Calculated properties

crystal & space group & system & theory & remark & highest-frequency Γ mode without LO–TO splitting [cm-1] & observed \\
\hline
Ag2 Be1 Ge1 S4 & I-42m & - & hybrid DFT (HSE06) & without LO-TO splitting & 557 & - \\
Ge2 Mg1 Pt1 Sr1 & I-4m2 & (001) plane strained biaxially by +0.75% & HSE12 & without LO-TO splitting & 286 & - \\
ordered MgSe$_{0.5}$Te$_{0.5}$ & I-42d & (100) plane strained biaxially by +0.75% & DFT (r2SCAN) & without LO-TO splitting & 305 & - \\
ordered AlAs$_{0.625}$Sb$_{0.375}$ & R3m & - & PET-OMAD-S (machine-learned potential) & without LO-TO splitting & 364 & - \\
HfAu5Al4 & P4/mmm & - & DFT (PBEsol) & without LO-TO splitting & 285 & - \\
LaAlCl6 & Fm-3m & - & PBEsol+SOC & without LO-TO splitting & 350 & - \\
Hf2 S3 Se3 Zr1 & P3m1 & pressure: 0.5 GPa & rVV10 & without LO-TO splitting & 312 & - \\
Cd1 Hg1 Se3 Zn1 & Cm & - & DFT (r2SCAN) & without LO-TO splitting & 209 & - \\
Hg3 Pb1 Te4 & P-43m & - & DFT (r2SCAN) & without LO-TO splitting & 117 & - \\
Cu1 Ga1 La1 Mg1 & F-43m & - & hybrid DFT (HSE06) & without LO-TO splitting & 197 & - \\
Br1 F2 K1 & P6$_{3}$/mmc & lattice parameters set to RbBrF$_{2}$ values & DFT (LDA) & without LO-TO splitting & 512 & - \\
zinc germanium nitride (ZnGeN$_{2}$) & I-42d & - & DFT (r2SCAN) & without LO-TO splitting & 766 & ZnGeN2 (Pna21): highest zone-centre phonon = 785.9 cm⁻¹ (single crystal, polarized micro-Raman) \\
Ag3 Ca1 Ga1 & I4mm & - & DFT (PBEsol) & without LO-TO splitting & 213 & - \\
Ca1 Li1 Ni2 Zn2 & P-3m1 & - & MACE-MPA-0 (machine-learned potential) & without LO-TO splitting & 336 & - \\
Fr1 In1 O2 & I-42d & uniaxial [100] strain of -2% & DFT (r2SCAN) & without LO-TO splitting & 693 & - \\
TaFePtPd & I-4m2 & +1% biaxial strain in the (001) plane & DFT (PBEsol) & without LO-TO splitting & 186 & - \\